First-principles data

formula; symmetry; system; functional; remark; result; observed
Mo2W2S7Te; No. 156; Cl incorporated on the S sublattice (Cl_S) (site 5 of 7), on 1 of 21 sublattice sites; r2SCAN+D3(BJ); -; "lattice constant a 3.217 Å; lattice constant c 25.12 Å; mean distance from the doped site to its 3 nearest neighbours 2.530 Å; change in volume per atom 0.146 %"; -
BeZn2F6; C222; -; SevenNet-l3i5+D3(BJ) (machine-learned potential); -; highest zone-centre vibration of the computed cell 836.0 cm⁻¹; -
LaYO3; P3m1; (11-20) surface, 3.8 Å film; PBE; -; ionization energy 4.45 eV; -
Mg2HgSeTe2 (100) surface; No. 44; 9.0 Å thick film; PBE; doubtful: it includes the strain energy of another functional's geometry; surface energy 0.23 J/m2; -
Li2RbH3; No. 164; Zn incorporated on the Li sublattice (Zn_Li), on 1 of 8 sublattice sites; RPBE; doubtful: it includes the strain energy of another functional's geometry; substitution energy 1.60 eV; -
fcc palladium (111) surface; -; 6.7 Å thick film; RPBE; -; work function 4.87 eV; work function = 5.55 eV ((111) face)
Ir2Cu; I4/mcm; (101) surface, 8.8 Å film; PET-OMAD-S (machine-learned potential); -; surface energy 1.67 J/m2; -
B2 ruthenium monosilicide (110) surface; -; 8.3 Å thick film; PBE; -; surface energy 1.65 J/m2; -
Zn4RbAs3; No. 123; neutral As antisite on the Zn site (As_Zn), 32-atom cell, μ_i = μ_i(pure element); r²SCAN; -; defect formation energy 2.19 eV; -
LiGaCl4; C2/m; -; r²SCAN; -; computed band gap 3.77 eV; -
α-germanium monoselenide; -; 2D form, 4 monolayers; rev-vdW-DF2; -; electron affinity 3.90 eV; GeSe (Pnma): electron affinity = 4.27 eV (ionisation energy less the band gap)
Au2Nb3; -; (001) surface slab, ≈8 Å thick, Au → Hg substitution at the outermost Au sites; PBEsol; -; computed band gap 0.00 eV; -
dinickel germanide (11-20) surface; No. 194; 6.0 Å thick film; MACE-MPA-0 (machine-learned potential); -; surface energy 1.37 J/m2; -
Mg3Si2GeP6; No. 157; -; PBEsol; doubtful: the average over energy may be far from the value at the Fermi level itself, and can even change the other way; density of states within about 0.4 eV of the Fermi level 0.261 states/eV per atom; -
Co3B; Pnma; -; PBEsol; -; net moment 0.85 μB/atom; saturation moment per atom = 0.833 μB (Fe3C type)
MgZnO2; R-3m; neutral Mg-on-Zn antisite, 28-atom cell; HSE06@PBE; -; "computed widest gap near the Fermi level 4.627 eV; computed gap between filled and empty levels 4.627 eV"; Mg0.5Zn0.5O (alloy): band gap = 4.5 eV (film, metastable solid solution)
TiWO4; No. 65; -; PET-MAD-S 1.6 (machine-learned potential); -; volume 10.8 Å³/atom; -
MgTe3 (100) surface; No. 113; 7.8 Å thick film; PBEsol; doubtful: the cells may differ in a second way, such as a distortion that only some of them made, so their differences needn't come from the stated change; "mean distance to the nearest neighbour 2.865 Å; distance between the film's outermost nuclei 6.137 Å; shortest distance between two atoms 2.849 Å"; -
AlTi5SiC3; No. 160; neutral Al antisite on the Si site (Al_Si), 40-atom cell, μ_i = μ_i(pure element); PBEsol; -; defect formation energy 0.60 eV; -
SnHf2S3Se3; No. 8; 2D form, 2 monolayers; PBE+D3(BJ); -; ionization energy 5.87 eV; -
Zn3CdSe3Te; No. 8; Sb incorporated on the Zn sublattice (Sb_Zn) (site 1 of 3), dopant: Sb, 8.33%; PBE; doubtful; "net spin moment of the cell 0.407 μB; largest spin moment on one atom 0.103 μB"; -
bismuth fluoride; No. 221; -; PET-MAD-S 1.6 (machine-learned potential); -; volume 23.3 Å³/atom; BiF3 (Fm-3m): volume = 12.09 Å³/atom (295 K, diffraction)
Sr2HfTiO6; I4/m; (100) surface, 8.4 Å film; PBE; -; electron affinity 3.03 eV; -
ordered W0.5Mo0.5Al5; No. 149; neutral W antisite on the Al site (W_Al) (site 4 of 5), 36 atoms per supercell; PBE; -; "mean outward shift of the defect site's first shell of neighbours 0.004 Å; largest shift of a host atom 0.046 Å"; -
Si4CSn3; No. 25; -; PET-MAD-S 1.6 (machine-learned potential); -; volume 21.9 Å³/atom; -
Sr2PH (11-20) surface; No. 156; 6.6 Å thick film; PBEsol; -; electron affinity 2.15 eV; -
stannous oxide; -; neutral missing Sn atom (v_Sn) in a sheet, 36 atoms per supercell; r²SCAN; -; work function 5.48 eV; -
ZrPbTe3; No. 160; -; LDA; -; density of states within about 0.4 eV of the Fermi level 0.358 states/eV per atom; -
GeAsSe; -; 2D form; HSE06@PBE; -; "computed widest gap near the Fermi level 2.698 eV; computed gap between filled and empty levels 2.698 eV"; -
gamma-gallium(II) selenide; -; 2D form, 1-layer slab; LDA; -; ionization energy 6.07 eV; GaSe (P-6m2): ionisation energy = 5.4 eV (ultraviolet photoemission in ultrahigh vacuum)
CoNiSi4; R-3m; neutral Ni vacancy, 24-atom cell, from the pure elements; PET-OMat-S (machine-learned potential); -; defect formation energy 2.73 eV; -
zircon-type BVO (110) surface; -; 10.5 Å thick film; PBE; -; surface energy 0.41 J/m2; -